First-principles data

Compound & Space group & Method & Remark & Result & measured \\
\hline
perovskite-type EuRh3B & - & PBE & - & largest atomic moment 6.41 μB; magnetisation 0.91 T; size of the spin polarisation at Fermi level 56 %; lead of parallel spins over the best other order 27 meV per magnetic atom & - \\
FeO & Ama2 & r²SCAN+U & - & largest atomic moment 3.31 μB; magnetisation 0.00 T; lead of parallel spins over the best other order -71 meV per magnetic atom & FeO (Fm-3m): ordered moment 4.03 μB (for Fe, for the composition Fe₀.₉₉O, at 8 K, by neutron diffraction, on a powder) \\
ScCo2 & P63/mmc & PBE & - & largest atomic moment 1.14 μB; magnetisation 0.49 T; size of the spin polarisation at Fermi level 44 %; lead of parallel spins over the best other order 7 meV per magnetic atom & - \\
Co2Mn3F10 & C2 & r²SCAN+U & - & largest atomic moment 4.27 μB; magnetisation 0.06 T; lead of parallel spins over the best other order -23 meV per magnetic atom & - \\
NiPd2Zn & P4/mmm & r²SCAN & - & largest atomic moment 0.98 μB; magnetisation 0.24 T; size of the spin polarisation at Fermi level 67 %; lead of parallel spins over the best other order 5 meV per magnetic atom & - \\
LiLa2RuO6 & R-3 & r²SCAN & - & largest atomic moment 1.55 μB; magnetisation 0.00 T; lead of parallel spins over the best other order -27 meV per magnetic atom & LiLa2RuO6 (P21/c): ordered moment 2.2 μB (powder, for Ru, neutron diffraction) \\
NaTi2Cl6 & P-31m & rev-vdW-DF2 & the magnetic order is undecided & largest atomic moment 1.11 μB; magnetisation 0.17 T; lead of parallel spins over the best other order 0.0 meV per magnetic atom & - \\
Ac2AlTiO6 & I4/mmm & HSE06 & - & largest atomic moment 0.66 μB; magnetisation 0.00 T; lead of parallel spins over the best other order -10 meV per magnetic atom & - \\
RbMn(OH)4 & P-1 & r²SCAN+U+rVV10 & - & largest atomic moment 3.38 μB; magnetisation 0.00 T; lead of parallel spins over the best other order -1.1 meV per magnetic atom & - \\
Na2Ni3RuO8 & P-1 & r²SCAN+U & the magnetic order is undecided & largest atomic moment 1.47 μB; magnetisation 0.29 T; lead of parallel spins over the best other order -9.5 meV per magnetic atom & - \\
EuHgBi2 & I4/mmm & r²SCAN+rVV10 & - & largest atomic moment 6.87 μB; magnetisation 0.00 T; size of the spin polarisation at Fermi level 0.0 %; lead of parallel spins over the best other order -17 meV per magnetic atom & - \\
Tl2CuF4 & C2/m & r²SCAN & - & largest atomic moment 0.74 μB; magnetisation 0.00 T; lead of parallel spins over the best other order -5 meV per magnetic atom & - \\
PdF2 & Pbca & r²SCAN & - & largest atomic moment 1.32 μB; magnetisation 0.00 T; lead of parallel spins over the best other order -136 meV per magnetic atom & - \\
MnPtZn2 & Fm-3m & PBE & - & largest atomic moment 3.58 μB; magnetisation 0.74 T; size of the spin polarisation at Fermi level 10 %; lead of parallel spins over the best other order 110 meV per magnetic atom & - \\
Np3Os4Pt5 & R3m & PBE & - & largest atomic moment 3.43 μB; magnetisation 0.50 T; size of the spin polarisation at Fermi level 70 %; lead of parallel spins over the best other order 20 meV per magnetic atom & - \\
Mn2O3 & Pca21 & r²SCAN+U & - & largest atomic moment 3.41 μB; magnetisation 0.00 T; lead of parallel spins over the best other order -10 meV per magnetic atom & Mn2O3 (Pbca): ordered moment 3.3 μB (for Mn, 2 K, neutron powder diffraction) \\
Ba4CoFe3O11 & I4mm & r²SCAN & - & largest atomic moment 3.74 μB; magnetisation 0.00 T; lead of parallel spins over the best other order -109 meV per magnetic atom & - \\
CoFe2CrO6 & R32 & r²SCAN+U & - & largest atomic moment 3.90 μB; magnetisation 0.00 T; lead of parallel spins over the best other order -163 meV per magnetic atom & - \\
MnAs2O5 & P1 & r²SCAN+U & - & largest atomic moment 4.23 μB; magnetisation 0.00 T; lead of parallel spins over the best other order -59 meV per magnetic atom & - \\
LaCoO3 & Pm-3m & r²SCAN+U & - & largest atomic moment 1.97 μB; size of the spin polarisation at Fermi level 100 % & - \\
Co3F4 & Fd-3m & r²SCAN+U & the magnetic order is undecided & largest atomic moment 2.51 μB; magnetisation 0.96 T; size of the spin polarisation at Fermi level 88 %; lead of parallel spins over the best other order 0.0 meV per magnetic atom & - \\
Na2Ni3MnO8 & C2/m & r²SCAN & - & largest atomic moment 2.47 μB; magnetisation 0.37 T; lead of parallel spins over the best other order 76 meV per magnetic atom & - \\
NaCrS2 & Fd-3m & PBE & - & largest atomic moment 2.77 μB; magnetisation 0.49 T; lead of parallel spins over the best other order 18 meV per magnetic atom & NaCrS2 (R-3m): ordered moment 2.48 μB (for Cr, powder neutron diffraction) \\
CuMn2F6 & P21/c & r²SCAN+U & the magnetic order is undecided & largest atomic moment 4.23 μB; magnetisation 1.02 T; lead of parallel spins over the best other order -38.1 meV per magnetic atom & - \\
Ni2O3 & R-3c & PBE & - & largest atomic moment 0.66 μB; magnetisation 0.00 T; size of the spin polarisation at Fermi level 0.0 %; lead of parallel spins over the best other order -24 meV per magnetic atom & - \\
Ni2MnOsO6 & R3 & r²SCAN+U & - & largest atomic moment 3.38 μB; magnetisation 0.57 T; size of the spin polarisation at Fermi level 97 % & - \\
RbCr2F6 & Fd-3m & PBE & - & largest atomic moment 2.82 μB; magnetisation 0.56 T; size of the spin polarisation at Fermi level 100 %; lead of parallel spins over the best other order 27 meV per magnetic atom & - \\
BaCrSe3 & P63/mmc & r²SCAN & - & largest atomic moment 2.75 μB; magnetisation 0.00 T; size of the spin polarisation at Fermi level 0.0 %; lead of parallel spins over the best other order -13 meV per magnetic atom & - \\
Cs2NaCrF6 & R-3m & PBE & - & largest atomic moment 2.39 μB; magnetisation 0.19 T; lead of parallel spins over the best other order 0.0 meV per magnetic atom & - \\
OsReO4 & P21212 & r²SCAN & - & largest atomic moment 0.28 μB; magnetisation 0.00 T; size of the spin polarisation at Fermi level 0.0 %; lead of parallel spins over the best other order -24 meV per magnetic atom & - \\
Na2OsCl6 & P21/c & r²SCAN & - & largest atomic moment 1.19 μB; magnetisation 0.00 T; lead of parallel spins over the best other order 0.0 meV per magnetic atom & - \\
SrMnTc2O6 & Pmc21 & r²SCAN+U & - & largest atomic moment 4.26 μB; magnetisation 0.00 T; lead of parallel spins over the best other order -187 meV per magnetic atom & - \\